Computed values

[HSE06] ordered Ba0.25Ca0.75ZnGe (space group C2/m, No. 12), -1.6% uniaxial strain along [001]: computed bandgap energy = 0.00 eV
[HSE06] SrNa6F8 (space group R-3, No. 148), on the lattice of SrAg6F8: computed bandgap energy = 7.35 eV
[HSEsol] ZrZn2Ge (space group I4/mmm, No. 139): computed bandgap energy = 0.00 eV
[optB86b-vdW] rock-salt scandium monosulfide, -1.5% uniaxial strain along [001]: computed bandgap energy = 0.00 eV [experiment: unstrained ScS (Fm-3m): band gap = 0 eV (a metal, no gap)]
[HISS] Nb3W5 (space group Cmmm, No. 65): computed bandgap energy = 0.00 eV
[HISS] ordered Ga0.5Al0.5P0.25As0.75 (space group Pmm2, No. 25): computed bandgap energy = 2.24 eV
[r2SCAN-L] YScIrZn (space group F-43m): computed bandgap energy = 0.00 eV
[HISS+SOC] fluorite-type strontium chloride (space group Fm-3m, No. 225), -0.8% uniaxial strain along [110]: computed bandgap energy = 7.29 eV [experiment: unstrained SrCl2 (Fm-3m): band gap = 7.5 eV]
[HSE06] Y2SeS2 (space group C2/c): computed bandgap energy = 2.31 eV
[r2SCAN0] Mg2Si (space group Fm-3m), +2% uniaxial strain along [111]: computed bandgap energy = 1.29 eV [experiment: unstrained Mg2Si (Fm-3m): band gap = 0.8 eV (approximate value)]
[HSE06] NaMgAsO4 (space group I-4): computed bandgap energy = 5.84 eV
[PBEsol0] SnF4 (tin(IV) fluoride) (space group I-43m, No. 217), at 6 GPa: computed bandgap energy = 4.38 eV